| Formula | Space group | Case | measured | Method | Remark | Result |
|---|---|---|---|---|---|---|
| MgO5Zn4 | C2/m | under uniaxial strain of +2.25% in the [001] direction, other dimensions fixed | - | r2SCAN+D4 | - | strain-induced change in total energy 4.916 meV atom⁻¹; uniaxial tensile stress (negative in compression) 7.260 GPa |
| Al4Mo6Nb5Ta | C2 | - | - | DFT-PBE | - | formation energy -0.2 eV per atom |
| Co3Ni3Pt2 | P4mm | - | - | EAM (force field) | - | volume per atom 12 Å3/atom |
| N4PbSi2 | Pm | P = 10 GPa | - | DFT-PBEsol | - | theoretical density 6.636 g/cc; mean nearest-neighbour distance 1.802 angstrom; average distance from the Pb site to its 4 nearest neighbors 2.105 angstrom |
| CoF2 | P42/mnm | -0.8% biaxial strain in the (001) plane | - | SevenNet-l3i5 (machine-learned potential) | without LO-TO splitting | maximum zone-center phonon frequency (no LO-TO splitting) 441 cm^-1 |
| GaTi3 | Fm-3m | - | GaTi3 (P63/mmc): volume = 16.54 Å³/atom (diffraction) | DFT-PBEsol | - | volume per atom 16 Å3/atom |
| rock salt CsH | - | - | - | rev-vdW-DF2 | - | polycrystalline shear modulus in the Voigt-Reuss-Hill approximation 7.78 GPa; VRH Young's modulus 18.59 GPa; elastic stiffness constant C11 26.82 GPa; elastic stiffness constant C12 1.81 GPa; elastic stiffness constant C44 5.60 GPa |
| MnN2Na4S | P4/mmm | P = 3 GPa | - | DFT-r2SCAN | - | volume per atom 14 Å3/atom |
| AlCu2Ni | F-43m | - | - | revPBE | - | formation energy -0.3 eV per atom |
| tetragonal O3SrZr | I4/mcm | - | a = 5.85, c = 8.295 Å (tetragonal, high-temperature form, above 900 C), density = 5.3 g/cm³ (tetragonal perovskite, 1173 K, theoretical density) | DFT-PBE | - | length of lattice vector a 5.809 angstrom; unit-cell parameter c 8.396 angstrom; theoretical density 5.317 g/cc; mean nearest-neighbour distance 2.208 angstrom |
| Ge8Mo3Ti | Pm | uniaxial strain ε = -2% along [100] | - | DFT-PBEsol | - | volume per atom 16 Å3/atom |
| CdZnSeTe | R3m | -0.8% biaxial strain in the (0001) plane | - | Stillinger-Weber (force field) | - | volume per atom 28 Å3/atom |
| Zn5S3Se2 | R3m | -1% uniaxial strain along [1-100] | - | DFT-PBE | - | strain-induced change in total energy 0.589 meV atom⁻¹; uniaxial tensile stress (negative in compression) -0.814 GPa |
| MgNSbSi | P3m1 | uniaxial strain ε = -1% along [0001] | - | RPBE | - | volume per atom 21 Å3/atom |
| Sc2InAlO6 | P-6m2 | - | - | SevenNet-l3i5+D3(BJ) (machine-learned potential) | - | formation energy -2.9 eV per atom |
| B3GaN2Sb2 | Cm | - | - | r2SCAN+D3(BJ) | doubtful | N(E) within ~0.2 eV of E_F 0.089 states/eV per atom |
| BaBiClO2 | Cmcm | +2% (001) biaxial strain | - | DFT (LDA) | - | strain-induced change in total energy 4.658 meV atom⁻¹; direction-averaged in-plane stress σ_ip (positive for tension) 1.747 GPa |
| MgTe2Zn | P3m1 | +3% (11-20) biaxial strain | - | DFT-PBEsol | - | strain-induced change in total energy 12.21 meV atom⁻¹; direction-averaged in-plane stress σ_ip (positive for tension) 2.154 GPa |
| MnOSZn | P3m1 | uniaxial strain ε = -2.25% along [0001] | - | TASK | - | calculated bandgap 1.4 eV |
| NiAs-type MgTe | P6_3/mmc | - | - | DFT-PBE | - | lowest q = 0 optical phonon frequency ν_opt (minus sign if imaginary) 90.13 cm^-1; mean electronic dielectric constant ε_∞ 9.002 |
| Cl4Na2Ni | I4_1/amd | ε_biax = +4.5% in the (001) plane, all other strains zero | - | DFT-PBEsol | doubtful: the average over energy may be far from the value at the Fermi level itself, and can even change the other way | N(E) within ~0.4 eV of E_F 0.534 states/eV per atom |
| B6N5P | Amm2 | - | - | DFT-r2SCAN | - | calculated bandgap 0.5 eV |
| CaLa2O6Ti | P2_1/c | uniaxial strain ε = -0.75% along [010] | - | DFT-PBEsol | - | volume per atom 13 Å3/atom |
| Co2GeNi2Si3 | Pm | - | - | GFN1-xTB (tight binding) | - | volume per atom 13 Å3/atom |
| Ge2SiSn | P-4m2 | uniaxial strain ε = +2.4% along [001] | - | DFT-HSE06 | - | calculated minimum vertical band gap 0.356 eV |
| MnCuCd2 | P4/mmm | +2.4% biaxial strain in the (001) plane | - | DFT-PBEsol | - | volume per atom 16 Å3/atom |
| ZnMn2S4 | Fd-3m | - | - | DFT-r2SCAN | - | net magnetization 1.1 μB per atom |
| greenockite (CdS) | - | - | CdS (F-43m): highest zone-centre phonon = 246 cm⁻¹ (film, 4.1 nm, 100 K, in situ resonant Raman) | vdW-DF-cx | without LO-TO splitting | maximum zone-center phonon frequency (no LO-TO splitting) 294 cm^-1 |
| CdTe2Zn | R3m | - | - | RPBE | doubtful: it includes the strain energy of another functional's geometry | formation energy -0.5 eV per atom |
| Hf2TiVO8 | Cm | +1% biaxial strain in the (100) plane | - | DFT-r2SCAN | - | net magnetization 0.1 μB per atom |
| MgCd3O4 | P3m1 | +1% uniaxial strain along [0001] | - | DFT-PBE | - | uniaxial tensile stress (negative in compression) 0.853 GPa |
| AsAuCu2Se4 | P-42m | in the AuCu2AsS4 lattice | - | DFT-PBE | - | N(E) within ~0.2 eV of E_F 0.350 states/eV per atom |